Simulation summary

* MnFeGa₂ [I4/mmm]: r2SCAN meta-GGA cell volume per atom 13 Å³ per atom
* Li₄BeSe₃ [I4₁/a]: HSEsol cell volume per atom 17 Å³ per atom
* KVSi2O6 [Pnma]: r2SCAN+U+rVV10 maximum magnetic moment on an individual atom 1.41 Bohr magnetons, μ_0M_s 0.00 T, ferromagnetic stabilization energy relative to the lowest competing magnetic order -56 meV per magnetic atom
* B₁₇C₅ [C2]: r2SCAN meta-GGA formation energy -0.1 eV/atom
* Ga₂RuO₇ [P1]: r2SCAN+rVV10 ρ 5.24 g/cm3, E_hull (compound itself excluded from the hull) 48 meV atom⁻¹, energy of cohesion 4.68 eV/atom, D(EF) 0.03 per eV per atom
* CrAu₇Bi [R3m]: r2SCAN meta-GGA ρ 16.08 g/cm3, E_hull (compound itself excluded from the hull) 38 meV atom⁻¹, energy of cohesion 3.31 eV/atom, D(EF) 0.28 per eV per atom
* Tb₂FeNiSi₂ [Pmn2₁]: r2SCAN meta-GGA transport spin polarization for the optimal current direction 1 %, maximum altermagnetic spin splitting 0.32 eV, average altermagnetic spin splitting 0.031 eV, stabilization energy of the best altermagnetic state over the best non-altermagnetic state 9.1 meV per magnetic atom
* Sr₂WO₄S [P1̄]: r2SCAN meta-GGA ρ 5.19 g/cm3, E_hull (compound itself excluded from the hull) 64 meV atom⁻¹, energy of cohesion 5.95 eV/atom
* Y₂O₃ [R3]: r2SCAN meta-GGA bulk elastic modulus 83 GPa [expt.: Y2O3 (Ia-3): bulk modulus 143 GPa]
* KSbO3 [R-3]: r2SCAN meta-GGA cell volume per atom 15 Å³ per atom [expt.: volume 15.11 Å³/atom (diffraction)]
* B₆Sb [R3̄m], (022̄1) slab: r2SCAN meta-GGA surface energy σ 2.2 J/m²
* CsMn₂SbBr₂ [P6₃/mmc]: r2SCAN meta-GGA computed band-gap energy 1.8 eV